[r²SCAN+rVV10] TaSbO4 in Cc: volume per atom = 13 Å³ per atom [expt.: TaSbO4 (Pnna): volume 13.37 Å³/atom (diffraction)]
[DFT (PBE)] Ru3ThSi2 in P6/mmm: volume per atom = 17 Å³ per atom